With DFT (r2SCAN), we obtain for the (001) surface plane of Al3Fe3Mn2 (space group Immm) a surface energy of 1.90 J/m2.
Calculations on NbAs3O8 (space group Pc) with r2SCAN+rVV10 yield a volume of 11.9 Å³/atom.
Calculations on Sn2Lu (space group Cmcm) with the bands' velocities (r2SCAN, with PBEsol's spin-orbit correction) yield a plasma energy in r2SCAN, with any correction for spin-orbit coupling of 5.27 eV.
Calculations on β-SrSi2 with DFT (r2SCAN) yield a London penetration depth without defects in r2SCAN, with any correction for spin-orbit coupling of 64 nm, a coherence length without defects in r2SCAN, with any correction for spin-orbit coupling of 2166 nm, a product of λ and the phonons' mean square energy of 264 meV² and a logarithmic mean energy of the phonons that couple in r2SCAN, with any correction for spin-orbit coupling of 21.1 meV.
Calculations on SnZnAg2S4 (space group I-4) with hybrid DFT (HSE06) yield a lattice thermal conductivity along a at 300 K by the Boltzmann equation in HSE06 of 1.51 W/(m K), a lattice thermal conductivity along b at 300 K by the Boltzmann equation in HSE06 of 1.51 W/(m K), a lattice thermal conductivity along c at 300 K by the Boltzmann equation in HSE06 of 1.38 W/(m K), a free path beyond which half of the heat is carried at 300 K by the Boltzmann equation in HSE06 of 52.3 nm, a mean lattice thermal conductivity with one isotope of each element at 300 K by the Boltzmann equation in HSE06 of 1.47 W/(m K) and a share of the heat-carrying phonons' scattering that is by four-phonon collisions at 300 K by the Boltzmann equation in HSE06 of 29.3 %.
With PBEsol, with HSE06's band energies, we obtain for Bi2OSe2 (space group P4/nmm) a weighted electron mobility, the mobility times the density-of-states mass to the power 3/2 of 260 cm²/(V s) and an electron mobility along c, where the crystal is tetragonal, trigonal or hexagonal of 8 cm²/(V s).
As measured, ThTi2O6 (C2/m) has a density of 6.08 g/cm³ (β, brannerite, single crystal, from lattice constants, X-ray). With hybrid DFT (HSE06), we obtain for ThTi2O6 (space group C2/m) a calculated least direct gap of 4.99 eV, a calculated band gap with spin-orbit coupling of 4.65 eV, a density of 6.11 g/cm³ and an energy above competing phases of -2 meV/atom.
Calculations on V2NbO6 (space group P1) with HSE06, on the structure from r2SCAN+U, of the electrons alone, at long wavelengths yield a birefringence of 0.148 and a refractive index of 2.312.
In experiments on VBaTlO4 (Pnma), the volume is 17.25 Å³/atom (diffraction). Calculations on VBaTlO4 (space group Pnma) with DFT (r2SCAN) yield a volume of 17.4 Å³/atom.
Calculations on tetragonal HfSrO3 (space group I4/mcm) with r2SCAN with the gap of HSE06, with independent particles yield a highest principal refractive index at 450 nm of 2.02.
In experiments on Zn3O9S2 (phase not stated), the formation enthalpy is -2320.4 kJ/mol (298 K). With DFT (r2SCAN), we obtain for Zn3O9S2 (space group P21/m) an energy of formation of -1.57 eV/atom.
Calculations on the (010) surface plane of La3SrTe4 (space group Cmmm) with DFT (PBEsol) yield a surface energy of 0.45 J/m2.
Calculations on MnZnCa6O8 (space group P4/mmm) with r2SCAN+U yield a density of 3.92 g/cm³ and an energy above competing phases of 66 meV/atom.
With rev-vdW-DF2, we obtain for PtK2C2 (space group P-3m1) an energy of formation of -0.10 eV/atom.
With DFT (r2SCAN), we obtain for the (103) surface of Hf2Zn (space group I4/mmm) a surface energy of 1.91 J/m2.
Calculations on Ca2Na2TeO6 (space group C2/m) with DFT (r2SCAN) yield a density of 3.65 g/cm³, an energy above competing phases of 54 meV/atom and a cohesive energy of 4.53 eV/atom.